According to r2SCAN meta-GGA, Cs5Mo4O13(OH)3 [P1] has a mass per unit volume of 3.66 g/cm3 and a crystal binding energy relative to isolated atoms of 4.80 eV/atom.

At the DFT code (r²SCAN) level, sodium-doped SnS with a dopant concentration of 10^19.7 cm⁻³, annealed at 350 °C after growth at 500 °C, an anion share of 1 and a hydrogen partial pressure of 10^−4 bar (remark: hydrogen from H2 or its compound with the anion, whichever gives it the lower chemical potential; in holes, at the solubility limit) shows a doping limit in cm⁻³ (log10) of 20.48.

According to DFT (PBE), the (10-11) surface plane of neptunium diboride (NpB2) [P6/mmm] has a work function Φ of 2.89 eV.

According to VASP (PBEsol with hybrid band edges), CdTe, doped with 10^17.6 cm⁻³ As, grown at 500 °C with anion share 0.1 (remark: in holes, at the solubility limit) has a doping limit in cm⁻³ (log10) of 16.68.

According to r2SCAN meta-GGA, TbNi2BeB5 [Imm2] has a mean atomic volume of 9.4 Å³/atom.

At the DD-r²SCANH with spin-orbit coupling level, ordered In0.5Ga0.5BO3 [R-3] shows a theoretical E_gap of 7.10 eV.

According to r²SCAN+rVV10, Na3LuBr6 [P2_1/c] has a ΔHf of -1.90 eV/atom.

According to r²SCAN+rVV10, c-zirconium(IV) nitride(100) surface has an E_surf of 2.42 J/m2.

According to r2SCAN meta-GGA, Be4B6O12Te [I-43m] has a mass per unit volume of 3.59 g/cm3 and a crystal binding energy relative to isolated atoms of 6.39 eV/atom.

According to r2SCAN meta-GGA, thorium oxydifluoride (ThOF2) [P6_3/mmc] has a theoretical smallest direct band-gap energy Eg,dir of 5.60 eV.

According to r²SCAN+rVV10, I-copper tungsten sulfide has a mean atomic volume of 21.0 Å³/atom.

According to DFT (PBE), LaAg2In [Fm-3m] has a ΔHf of -0.38 eV/atom.

At the r2SCAN meta-GGA level, interstitial H in Nd3CuAl5 [P-3m1] (remark: 4f moments left out) shows a binding energy of an extra hydrogen atom to the host lattice of 0.05 eV, a lattice volume expansion due to a single hydrogen interstitial of 3.9 Å³ and a total magnetic moment of the cell with one extra H atom relative to the pristine cell of 0.00 Bohr magnetons.

According to RPBE, Heusler Co2TiSn(110) surface [Fm-3m] has a RPBE adsorption energy of C of 1.21 eV, a CH3 adsorption energy (RPBE) of 0.49 eV and an E_ads(C) − E_ads(CH3) (RPBE) of 0.73 eV.

At the r²SCAN+rVV10 level, SrThPt2(001) surface [Pmmn] shows an E_surf of 0.59 J/m2.

According to r²SCAN+rVV10, the (331) surface plane of yttrium monoxide (YO) [Fm-3m] has a work function Φ of 3.23 eV.

At the PET-MAD level, MgCuP(210) surface [Pnma] shows a MLIP transition-state energy for H2O dissociation on MLIP-relaxed structures of -0.39 eV, a ΔE_ads of undissociated H2O (relaxed and computed with an ML potential) of -0.92 eV and a MLIP energy of adjacent coadsorbed H2O fragments (MLIP-relaxed structures) of -0.93 eV.

According to r²SCAN+rVV10, CsCaSb [P4/nmm] has a mean time between polar phonon emissions by a hot electron of 11.5 fs, a hot-electron cooling rate −dE/dt from polar LO-phonon emission of 0.734 eV/ps, a hot-carrier effective mass for electrons of 0.488 m₀ and an inverse effective dielectric constant (1/ε∞ − 1/ε_0) for carrier cooling of 0.0777.

At the DFT (PBE) level, Ca5Au4 [P2_1/c] shows a mean atomic volume of 26.8 Å³/atom. Measurements on it find a volume of 26.10 Å³/atom (diffraction).

According to r2SCAN meta-GGA, the (0001) surface plane of thallium bismuth telluride (TlBiTe2) [R-3m] has an E_surf of 0.19 J/m2.

According to RPBE, Pt–Rh–Pt(111) has a lowest energy of exchange with the subsurface layer of 0.35 eV and a dissolution potential (E_diss) of 1.38 V.

At the rev-vdW-DF2 level, ordered Na0.5Li1.5O [Pn-3m] shows a magnetic moment per atom of 0.00 Bohr magnetons per atom.

At the HSE06 hybrid DFT level, Li3AlSe3 [P222_1] shows a theoretical smallest direct band-gap energy Eg,dir of 3.80 eV.

At the r²SCAN+rVV10 level, NbRuBi [I4mm] shows a ΔHf of -0.10 eV/atom.